When RbNaMgO2 in C2/c (under 10 GPa pressure) is calculated with DFT (PBEsol), the calculated band gap is 3.42 eV. We ran r2SCAN+D3(BJ) on TiAsPS6 in R3 and found that its calculated band gap is 1.41 eV. We ran HSE06 hybrid DFT on palmierite-type Ba3Nb2O8 in R-3m and found that its calculated band gap is 6.14 eV. We ran HSE06 hybrid DFT on La2RhNiB2N2 in P-4m2 and found that its calculated band gap is 0.00 eV. Experiment gives Gd2O3 (Ia-3) a band gap of 5.4 eV (at an unstated temperature). When Gd2O3 in R-3c is calculated with AM05+U+SOC, the calculated band gap is 3.92 eV. When Sr4Zr3PbO12 in Im-3m (on the lattice of Ba4Zr3PbO12) is calculated with evGW0@PBEsol, the calculated band gap is 3.63 eV. We ran HSE06 hybrid DFT on HfNbN2 in P-3m1 (2 + 2 superlattice) and found that its calculated band gap is 0.00 eV. We ran TASK on CsRbZnSe in F-43m (keeping the CsRbZnTe lattice) and found that its calculated band gap is 2.75 eV. We ran HSE06 hybrid DFT on rhombohedral KNbO3 in R3m and found that its calculated band gap is 3.68 eV. When GeSn2S5Se in P3m1 is calculated with HSEsol, the calculated band gap is 1.01 eV. We ran MS2 on Ti2MoCu6 in P6/mmm and found that its calculated band gap is 0.00 eV. We ran RS-DDH on LiSnBr3 in P2_1/m and found that its calculated band gap is 3.98 eV. We ran DFT (PBEsol) on NbNi2Cu in P4/mmm (keeping the NbIr2Cu lattice) and found that its calculated band gap is 0.00 eV. In the lab, WO3 (P21/c) at ambient pressure shows a band gap of 2.75 eV. We ran r2SCAN meta-GGA on monoclinic WO3 in P21/c (at 5 GPa) and found that its calculated band gap is 2.46 eV. We ran HSE06 hybrid DFT on pyrite PtN2 (uniaxial [001] strain of +0.75%) and found that its calculated band gap is 2.37 eV. We ran r2SCAN meta-GGA on Ti2VPt in P4/mmm (keeping the Hf2VPt lattice) and found that its calculated band gap is 0.00 eV.